Calculated properties

According to LDA, Co3Ag (Pmmm, No. 47) (fixed FeCo3 cell) has a DOS within ~0.2 eV of EF of 0.941 states/eV per atom, an average band velocity magnitude at EF of 3.208 10⁵ m/s, a spin polarization around the Fermi energy of -71.70 % and a maximum local spin moment of 1.598 Bohr magnetons.
According to GGA-PBEsol, GePbCSn (P3m1) (+3% biaxial strain in the (0001) plane, other dimensions held) (remark: doubtful) has a DOS within ~0.2 eV of EF of 0.252 states/eV per atom and an average band velocity magnitude at EF of 3.513 10⁵ m/s.
At the GGA-PBE level, TaScNO (P-6m2, No. 187) shows a DOS within ~0.2 eV of EF of 0.523 states/eV per atom.
At the GGA-PBEsol level, GaTi2P3 (P-6m2, No. 187) (remark: doubtful) shows a DOS within ~0.2 eV of EF of 0.315 states/eV per atom.
According to r²SCAN, gallium-II (I-43d, No. 220) (+1% biaxial (111) strain at constant perpendicular cell length) has a DOS within ~0.2 eV of EF of 0.378 states/eV per atom, an energy difference ΔE with respect to the unstrained lattice of 0.717 meV/atom and an average in-plane stress (tensile positive) of 1.231 GPa.
At the LDA level, elemental mercury (P6/mmm, No. 191) (remark: doubtful) shows a DOS within ~0.2 eV of EF of 0.165 states/eV per atom.
According to GGA-PBE, ZnCo6GeC2 (P4/mmm, No. 123) has a DOS within ~0.2 eV of EF of 0.566 states/eV per atom.
At the WC level, TlZn3PAs2 (P-6m2, No. 187) (under biaxial strain of +1% in the (0001) plane) shows a DOS within ~0.2 eV of EF of 0.530 states/eV per atom.
At the GGA-PBE level, Ba2TiRuO6 (Amm2) (+1.5% biaxial strain in the (001) plane) (remark: doubtful) shows a DOS within ~0.2 eV of EF of 0.383 states/eV per atom and a maximum local spin moment of 0.406 Bohr magnetons.
According to rev-vdW-DF2, copper gallium oxide (Cmc2_1, No. 36) (remark: doubtful) has a DOS within ~0.2 eV of EF of 0.137 states/eV per atom.
According to GGA-PBEsol, PtTi3Si4 (Pm, No. 6) (+2% biaxial (001) strain at constant perpendicular cell length) has a DOS within ~0.2 eV of EF of 0.668 states/eV per atom and an average in-plane stress (tensile positive) of 6.771 GPa.
Experiment gives unstrained Mn2LaSi2 (I4/mmm) an ordered moment of 2.74 μB (for Mn, 4.2 K, neutron powder diffraction). At the GGA-PBEsol level, Mn2LaSi2 (I4/mmm, No. 139) (+3% biaxial (001) strain at constant perpendicular cell length) shows a DOS within ~0.2 eV of EF of 0.630 states/eV per atom, a spin polarization around the Fermi energy of -20.90 %, a maximum local spin moment of 1.846 Bohr magnetons and an average in-plane stress (tensile positive) of 7.838 GPa.
At the GGA-PBEsol level, Co3Ru3Nb2 (P-4m2, No. 115) (+0.5% uniaxial deformation along [100]) shows a DOS within ~0.2 eV of EF of 1.074 states/eV per atom, an energy difference ΔE with respect to the unstrained lattice of 0.138 meV/atom and a uniaxial normal stress (compression negative) of 0.986 GPa.
According to GGA-PBE, Sn2AuAg5 (Pmm2, No. 25) (fixed Ag5CuSn2 cell) has a DOS within ~0.2 eV of EF of 0.288 states/eV per atom.
According to revPBE+D3(BJ), SrAl4 (I4/mmm) (-1.5% uniaxial strain along [001]) has a DOS within ~0.2 eV of EF of 0.233 states/eV per atom, an energy difference ΔE with respect to the unstrained lattice of 1.812 meV/atom and a uniaxial normal stress (compression negative) of -1.830 GPa.
According to GGA-PBE, CuGe3Te4 (Cmmm, No. 65) (under an applied pressure of 4 GPa) has a DOS within ~0.2 eV of EF of 0.380 states/eV per atom.
In experiments on unstrained LaVO3 (phase not stated), the ordered moment is 1.3 μB (for V, C-type antiferromagnetic phase, approximate). At the PBEsol+U level, LaVO3 (R-3c) (on the lattice of LaNiO3) shows a DOS within ~0.2 eV of EF of 0.523 states/eV per atom, a spin polarization around the Fermi energy of 100 % and a maximum local spin moment of 1.820 Bohr magnetons.
According to GGA-PBE, Co2MoVSi2 (P-4m2, No. 115) (under an applied pressure of 6 GPa) (remark: doubtful) has a DOS within ~0.2 eV of EF of 0.926 states/eV per atom.
At the GGA-PBE level, ReCoTa (P3m1, No. 156) shows a DOS within ~0.2 eV of EF of 1.001 states/eV per atom, an average band velocity magnitude at EF of 3.218 10⁵ m/s, a spin polarization around the Fermi energy of -48.66 % and a maximum local spin moment of 1.700 Bohr magnetons.
At the r2SCAN+rVV10 level, PtFe2 (R32, No. 155) (fixed Ru2Pt cell) shows a DOS within ~0.2 eV of EF of 1.009 states/eV per atom, a spin polarization around the Fermi energy of -70.34 % and a maximum local spin moment of 3.138 Bohr magnetons.
According to GGA-PBE, NiPdPtFe (Pmmm, No. 47) (under biaxial strain of -2.4% in the (010) plane) has a DOS within ~0.2 eV of EF of 0.901 states/eV per atom, a spin polarization around the Fermi energy of -56.77 %, a maximum local spin moment of 3.163 Bohr magnetons, an energy difference ΔE with respect to the unstrained lattice of 13.59 meV/atom and an average in-plane stress (tensile positive) of -6.859 GPa.
At the r²SCAN level, Al5Mo3 (P4/mmm, No. 123) (+4.5% shear deformation between [110] and [001]) shows a DOS within ~0.2 eV of EF of 0.603 states/eV per atom, an energy difference ΔE with respect to the unstrained lattice of 8.670 meV/atom and a shearing stress of 4.057 GPa.
At the GGA-PBEsol level, ordered Ta0.5Nb0.5As0.5P0.5 (Imm2, No. 44) (under biaxial strain of -2.4% in the (010) plane) shows a DOS within ~0.2 eV of EF of 0.159 states/eV per atom, an average band velocity magnitude at EF of 3.682 10⁵ m/s, an energy difference ΔE with respect to the unstrained lattice of 17.07 meV/atom and an average in-plane stress (tensile positive) of -7.063 GPa.
According to GGA-PBE, Na2Au2PbGe (Cm) (+4.5% biaxial strain in the (001) plane, other dimensions held) has a DOS within ~0.2 eV of EF of 0.292 states/eV per atom, an energy difference ΔE with respect to the unstrained lattice of 26.11 meV/atom and an average in-plane stress (tensile positive) of 3.454 GPa.
At the GGA-PBE level, ordered AgHgCl1.5Br0.5 (Pmm2, No. 25) shows a DOS within ~0.2 eV of EF of 0.132 states/eV per atom.
At the GGA-PBEsol level, Ni2Pd3IrFe2 (Pmmm, No. 47) shows a DOS within ~0.2 eV of EF of 0.924 states/eV per atom, a spin polarization around the Fermi energy of -26.89 % and a maximum local spin moment of 3.040 Bohr magnetons.
According to WC, PbTiN2 (R-3m) (at 15 GPa) has a DOS within ~0.2 eV of EF of 0.135 states/eV per atom.
According to AM05, AlKTe2 (Amm2, No. 38) has a DOS within ~0.2 eV of EF of 0.428 states/eV per atom and an average band velocity magnitude at EF of 5.961 10⁵ m/s.
According to PW91, CuNi (Pmmn, No. 59) (under biaxial strain of +0.75% in the (001) plane) has a DOS within ~0.2 eV of EF of 0.958 states/eV per atom and an average band velocity magnitude at EF of 2.324 10⁵ m/s.
According to r²SCAN, TiSi (Cmmm) (+1.5% biaxial strain in the (001) plane) has a DOS within ~0.2 eV of EF of 0.557 states/eV per atom and an average in-plane stress (tensile positive) of 2.925 GPa.
At the LDA (VWN) level, NbTi7 (Im-3m, No. 229) shows a DOS within ~0.2 eV of EF of 2.157 states/eV per atom.
At the GGA-PBEsol level, an isolated sheet of ReMoTe4 shows a DOS within ~0.2 eV of EF of 0.361 states/eV per atom.